Computed values

* V3Zn2N(001) [P4132], slab thickness = 8.1 Å: DFT (r2SCAN) theoretical band gap 0.0 eV
* HfNb2Si2, (100) film, thickness: approx. 10 Å, indexing: ordered cell: DFT (LDA) theoretical band gap 0.0 eV
* zirconium titanate (ZrTiO4) [Pmn21]: hybrid DFT (HSE06) theoretical band gap 4.2 eV; vs experiment: ZrTiO4 (alloy, Pbcn): band gap 3.65 eV (diffuse reflectance at room temperature)
* AgCd2AlSe4 [I-42m]: r²SCAN+D3(BJ)-ATM theoretical band gap 1.3 eV
* Li4OBr2(100) [I4/mmm], slab thickness = 3.9 Å: r²SCAN+D3(BJ)-ATM theoretical band gap 4.5 eV
* SrCa2Zn3(110) [P4/mmm], slab thickness = 5.2 Å: hybrid DFT (HSE06) theoretical band gap 0.0 eV
* SrB2C2 [P4/mbm], (100) surface, 5.4 Å film: hybrid DFT (HSE06) theoretical band gap 2.2 eV
* Ge11C(100) [C2], slab thickness = 12.2 Å: MS0 theoretical band gap 0.0 eV